{"compound": "AlCr", "space_group": "Fd-3m", "system": "-1.5% biaxial strain parallel to (110)", "method": "PET-OMat-S (machine-learned potential)", "volume [Å3/atom]": 12.8}
{"compound": "IrY3", "space_group": "Cmcm", "system": "pressurized to 4 GPa", "method": "PET-MAD-S 1.6 (machine-learned potential)", "volume [Å3/atom]": 25.4}
{"compound": "C12H10Cl2HgN2O4", "space_group": "P-1", "system": "pressurized to 1.5 GPa", "experiment": "C12H10Cl2HgN2O4 (P-1) at ambient pressure: volume = 11.63 Å³/atom (298 K, diffraction)", "method": "rVV10", "volume [Å3/atom]": 10.3}
{"compound": "C12H14N4O6Cd", "space_group": "P-1", "method": "r²SCAN+D3(BJ)", "volume [Å3/atom]": 9.6}
{"compound": "Al8Y3Ca", "space_group": "R3m", "system": "-3% biaxial strain parallel to (0001)", "method": "r2SCAN", "volume [Å3/atom]": 19.5}
{"compound": "SnZrCa2O6", "space_group": "Pmm2", "method": "SevenNet-l3i5 (machine-learned potential)", "volume [Å3/atom]": 14.2}
{"compound": "ordered Zr0.5Ti0.5S2", "space_group": "P2/m", "system": "-1.5% biaxial strain parallel to (100)", "method": "HSE06+D3", "volume [Å3/atom]": 20.7}
{"compound": "AgPt6Zr", "space_group": "P4/mmm", "system": "-2.4% biaxial strain parallel to (001)", "method": "EAM (force field)", "volume [Å3/atom]": 16.0}
{"compound": "Ni2Pt7Cu5W2", "space_group": "I-42m", "method": "r2SCAN", "volume [Å3/atom]": 13.7}
{"compound": "Al5Ga2P6As", "space_group": "R3m", "method": "PET-OMat-S (machine-learned potential)", "volume [Å3/atom]": 21.2}
{"compound": "CuHf3", "space_group": "Pm-3m", "method": "PBEsol", "volume [Å3/atom]": 18.8}
{"compound": "Zn3MgCsAs3", "space_group": "Pmm2", "method": "PBEsol+D3", "volume [Å3/atom]": 22.7}